Q: What does r2SCAN0 give for D022 Ni₃V?
A: The spin moment of V is 1.22 μB and the spin moment of Ni is 0.66 μB.

Q: What does optB86b-vdW give for A15 SnV₃?
A: The spin moment of V is 0.00 μB.

Q: What does B3LYP give for cubic vanadium monoxide?
A: The spin moment of V is 2.18 μB.

Q: What does LDA give for MoPt2-type Pt₂V?
A: The spin moment of V is 0.00 μB.

Q: What does r2SCAN+U give for calcite-type vanadium borate (#167)?
A: The spin moment of V is 1.61 μB.

Q: What does PBE0 give for A15 vanadium-gallium?
A: The spin moment of V is 1.79 μB.

Task: estimate the OFR2 result for Ge₃V₅ (#140).
Answer: spin moment of V 0.00 μB

Q: What does revPBE give for A15 GeV₃ (#223)?
A: The spin moment of V is 0.00 μB.

Q: What does HSE06 give for Magnéli phase O₉V₅?
A: The spin moment of V is 1.52 μB.

Q: What does RPBE give for TiAl3-type Pt₃V?
A: The spin moment of V is 1.01 μB and the spin moment of Pt is 0.06 μB.
Experimentally, Pt3V (phase not stated) has an ordered moment of 1 μB (for V, 1.7 K, atomically ordered).

Q: What does BLYP give for AlV4S8 (F-43m)?
A: The spin moment of V is 1.09 μB.

Q: What does PBE+U give for NaO₆Si₂V (#15)?
A: The spin moment of V is 1.52 μB.

Task: estimate the rVV10 result for V4O7 (P-1).
Answer: spin moment of V 1.25 μB

Q: What does PBE+D3 give for cubic GaSe₈V₄?
A: The spin moment of V is 1.14 μB.

Q: What does HSE06 give for rock salt vanadium mononitride?
A: The spin moment of V is 1.34 μB.

Q: What does r²SCAN give for corundum-type vanadium trioxide (#167)?
A: The spin moment of V is 1.37 μB.
Experiment gives it an ordered moment of 1.2 μB (for V).

Q: What does optB88-vdW give for Heusler Ni2VSn (Fm-3m)?
A: The spin moment of V is 1.09 μB.

Q: What does LDA give for C15 HfV₂ (#227)?
A: The spin moment of V is 0.00 μB.

Q: What does r2SCAN+D3 give for NaO₄V₂ (#15)?
A: The spin moment of V is 1.15 μB.

Q: What does RPBE give for tetragonal pentavanadium trisilicide?
A: The spin moment of V is 0.00 μB.

Task: estimate the optB88-vdW result for vanadium(III) chloride (VCl₃) (#148).
Answer: spin moment of V 1.71 μB

Task: estimate the LAK result for lacunar spinel GaS₈V₄ (#216).
Answer: spin moment of V 1.20 μB
As measured, GaS8V4 (rhombohedral lacunar spinel, R3m) has an ordered moment of 0.22 μB (for V, 1.5 K, powder neutron diffraction).